Calculated properties

Task: estimate the PBE result for TaSiC2 [P63mc] (on the lattice of TiSiC2).
Answer: average nearest-neighbor distance 1.930 Å and average distance from the Ta site to its 4 nearest neighbors 2.049 Å

Q: What does PBEsol give for wurtzite MgTe [P63mc] (+4.5% biaxial strain in the (10-10) plane, other dimensions held)?
A: The static dielectric constant is 9.
Measurements on unstrained MgTe (β, wurtzite, P63mc) find a static permittivity of 6.1.

Task: estimate the PBEsol result for ordered SnGe0.5Si1.5N4 [Pm].
Answer: cell volume per atom 13 Å3/atom

Task: estimate the PBE result for Ta3N5 [Cmcm] (-2.4% biaxial strain in the (001) plane).
Answer: lattice constant a 3.812 Å, b-axis lattice constant 10.06 Å, lattice constant c 10.55 Å, volumetric mass density 10.05 g/cm^3, average nearest-neighbor distance 1.979 Å and shortest N nearest-neighbour distance 1.937 Å
Experimentally, Ta3N5 (Cmcm) has a = 3.893, b = 10.264, c = 10.264 Å (diffraction, on the paper's own axes). Experimentally, unstrained Ta3N5 (Cmcm) has a density of 9.85 g/cm³.

Q: What does PBE give for HgZnSTe [R3m] (at 2 GPa)?
A: The volumetric change is -3.807 %.

Q: What does SevenNet-l3i5 (machine-learned potential) give for Pb2TiTaO6 [P4/mmm]?
A: The elastic tensor component C44 is 60.01 GPa.

Task: estimate the PBEsol+D3(BJ) result for Ba8Sb2AsP [Amm2] (remark: doubtful: it includes the strain energy of another functional's geometry).
Answer: E_form -0.8 eV atom⁻¹

Q: What does PBE give for TiSi3Ge4 [P-43m]?
A: The E_form is 0.2 eV atom⁻¹.

Q: What does PBE give for Y2MnFeO6 [P-6m2] (remark: not the ground state)?
A: The DOS within ~0.2 eV of EF is 0.278 states/eV per atom, the spin polarization around the Fermi energy is 40.29 % and the highest spin magnetic moment among all atomic sites is 3.243 Bohr magnetons.

Task: estimate the PBEsol result for TaMoCSi [R3m] ((0001) in-plane biaxial strain of +0.8%).
Answer: cell volume per atom 13 Å3/atom

Q: What does GFN1-xTB (tight binding) give for NbMo3S8 [P-6m2] ((0001) in-plane biaxial strain of +3%) (remark: doubtful: it relaxed to a cell whose proportions differ from the given one's by over 8%)?
A: The cell volume per atom is 18 Å3/atom.

Task: estimate the HSE06@PBE result for ZrSi5N8 [R-3m].
Answer: computed min. direct gap 3.056 eV

Q: What does rVV10 give for PdPtTe4O10 [P-1]?
A: The cell volume per atom is 15 Å3/atom.

Task: estimate the vdW-DF-C09 result for Fe2PtNi9 [P4/mmm] (+3% equibiaxial strain in (001), other strain components zero).
Answer: computed band-gap energy 0.0 eV

Q: What does PBE give for HgZnSiS4 [I-4] (remark: without LO-TO splitting)?
A: The ω_max(Γ) is 502 cm^-1.

Task: estimate the optB88-vdW result for HfTaVTe6 [P3m1].
Answer: DOS within ~0.2 eV of EF 0.613 states/eV per atom, spin polarization around the Fermi energy 35.78 % and highest spin magnetic moment among all atomic sites 1.550 Bohr magnetons